First-principles data

We ran GGA-PBEsol on CaSn2Te3 in P-3m1 (ε_biax = -2% in the (0001) plane) and found that its mh* (harmonic average over directions) is 0.111 mₑ, its strain-induced change in total energy is 5.385 meV/atom and its average in-plane normal stress (+ tensile, − compressive) is -1.328 GPa. When PbSi5CGe5 in P3m1 is calculated with HSE, the calculated Eg is 0.00 eV. We ran HSE on PtNiCu2Al6 in P3m1 and found that its average DOS within approximately ±0.2 eV of the Fermi level is 0.154 states/eV per atom. We ran MACE-MPA-0 (machine-learned potential) on Ni2AgCuIn2 in P3m1 (remark: without LO-TO splitting) and found that its highest optical phonon frequency at Γ is 191 1/cm. We ran PBE+U on Tl2VSiO5 in P4/nmm and found that its magnetization M is 0.11 Bohr magnetons per atom. We ran HSE on CrB3 in R-3m (remark: doubtful: it includes the strain energy of another functional's geometry) and found that its heat of formation is 0.02 eV/atom. We ran r²SCAN+D3(BJ) on C6H8N8O8 in C2/m (external pressure of 6 GPa) and found that its mean atomic volume is 7.9 A^3/atom. In the lab, C6H8N8O8 (C2/m) at ambient pressure shows a volume of 9.69 Å³/atom (294 K, diffraction). We ran GGA-PBEsol on CaCu2Al in P6_3/mmc and found that its mean atomic volume is 18.6 A^3/atom.